DFT results

| Formula | Symmetry | System | Functional | Calculated E_gap [eV] | measured |
|---|---|---|---|---|---|
| TiCrCN | Cm | +1.5% isotropic strain within the (001) plane | r²SCAN+rVV10 | 0.00 | - |
| cubic HfO2 | Fm-3m | - | HSE06 hybrid DFT | 5.50 | HfO2 (amorphous): band gap 5.7 eV (electron energy loss spectroscopy) |
| GeSi2O6 | C222 | at 12 GPa | PBE+D3(BJ) | 4.92 | - |
| BaBrI | F-43m | pressure: 4 GPa | PBE0 | 5.72 | BaBrI (Pnma) at ambient pressure: optical gap 5.3 eV (78 K) |
| CdSnSe2 | P4/mmm | - | PBEsol+D3(BJ) | 0.00 | - |
| CoMoSi | F-43m | - | MS2 | 0.00 | - |
| Al4Ce | I4/mmm | - | DFT (PBE) | 0.00 | - |
| Zr2SiGe | Pmn2_1 | -1% isotropic strain within the (001) plane | DFT-LDA | 0.00 | - |
| In2CuLiTe4 | I-4 | - | PBE0+D4 | 1.99 | - |
| Ca2ZnN2 | I4/mmm | - | r2SCAN meta-GGA | 0.97 | band gap 1.6 eV (crystalline Ca2ZnN2, powder) |
| beta-NaS | P63/mmc | +2% biaxial strain in the (0001) plane | GW (G0W0@PBEsol) | 2.91 | - |
| Sb4S3Se3 | - | sheet | DFT-LDA | 0.41 | - |